PBEsol run on TiAu (space group Pm-3m), on the lattice of TiPd finished: density of states within about 0.2 eV of the Fermi level = 1.495 states/eV per atom, mean Fermi velocity = 3.016 10⁵ m/s, spin polarisation near the Fermi level = 11.85 %, largest spin moment on one atom = 0.218 μB [lab value: unstrained TiAu (orthorhombic Pmma): ordered moment 0.15 μB (for Ti, neutron diffraction)]
PBEsol run on CuCo3 (space group P-6m2) finished: density of states within about 0.2 eV of the Fermi level = 1.032 states/eV per atom, mean Fermi velocity = 2.762 10⁵ m/s, spin polarisation near the Fermi level = -67.03 %, largest spin moment on one atom = 1.655 μB
r²SCAN run on Ni₂OTe (space group P3m1, no. 156) finished: density of states within about 0.2 eV of the Fermi level = 0.821 states/eV per atom, mean Fermi velocity = 3.599 10⁵ m/s
AM05 run on ordered Zr₀.₇₅Ti₀.₂₅N (space group Pm-3m, no. 221) finished: density of states within about 0.2 eV of the Fermi level = 0.384 states/eV per atom